First-principles data

RbGeP (R3m) was studied in PET-OMAD-S (machine-learned potential), where its elastic stiffness coefficient c44 equals 21.70 GPa, its isotropic Poisson ratio (VRH) equals 0.233, its polycrystalline longitudinal sound velocity equals 4.082 km/s, its shear sound speed (polycrystalline) equals 2.410 km/s and its Debye temperature derived from elastic moduli equals 267.2 K. Within PBEsol, argutite (GeO2) is found to have a mean atomic volume of 9.5 Å³ per atom. Experimentally, GeO2 (P42/mnm) has a volume of 9.23 Å³/atom (diffraction). Mg2SiTe4 (I-42m) was studied in r2SCAN+D4 (remark: without LO-TO splitting), where its ω_max(Γ) equals 368 1/cm. Within PBEsol, SrCuIn2Ge (I4mm) is found to have an elastic stiffness coefficient c33 of 115.0 GPa, an elastic stiffness coefficient c44 of 37.72 GPa, an isotropic Poisson ratio (VRH) of 0.259, a polycrystalline longitudinal sound velocity of 3.961 km/s, a shear sound speed (polycrystalline) of 2.258 km/s and a Debye temperature derived from elastic moduli of 265.2 K. La2YScO6 (R3) was studied in rVV10, where its harmonic average of the effective mass of holes over crystal directions equals 1.566 m₀. Within HSE06, CoNiAl2 (Pmc21) (remark: doubtful: it relaxed to a cell whose proportions differ from the given one's by over 8%) is found to have a computed band gap of 0.00 eV. Ba2P (I4/mmm) was studied in PET-MAD-S 1.6 (machine-learned potential), where its softest optical mode frequency at q = 0 (negative if unstable) equals 26.32 1/cm. ordered Cs0.5Li0.5CuBr2 (I222) was studied in HSE06, where its ΔH_f equals -1.21 eV atom⁻¹. BaPdAu2 (R-3m) was studied in HSE06, where its ΔH_f equals -0.56 eV atom⁻¹. Within TM, LuY2Cu (P4/mmm) is found to have a mean atomic volume of 25.3 Å³ per atom. Ag2ZnPbTe4 (I-42m) was studied in r2SCAN, where its cell parameter a equals 6.383 Å, its c equals 12.97 Å, its crystal density equals 6.278 g/cm3, its mean nearest-neighbour distance equals 2.721 Å, its minimum first-shell coordination distance d_min of Ag equals 2.764 Å and its d_max from Ag to its first coordination shell equals 2.764 Å. Within r2SCAN+D3(BJ), ordered Ba3.5Ca0.5Cd (P1) is found to have an average DOS within approximately ±0.4 eV of the Fermi level of 1.165 states/eV per atom and a Ca4Cd–Ba4Cd mixing energy (I4/m endmembers as reference) of 9.300 meV per atom.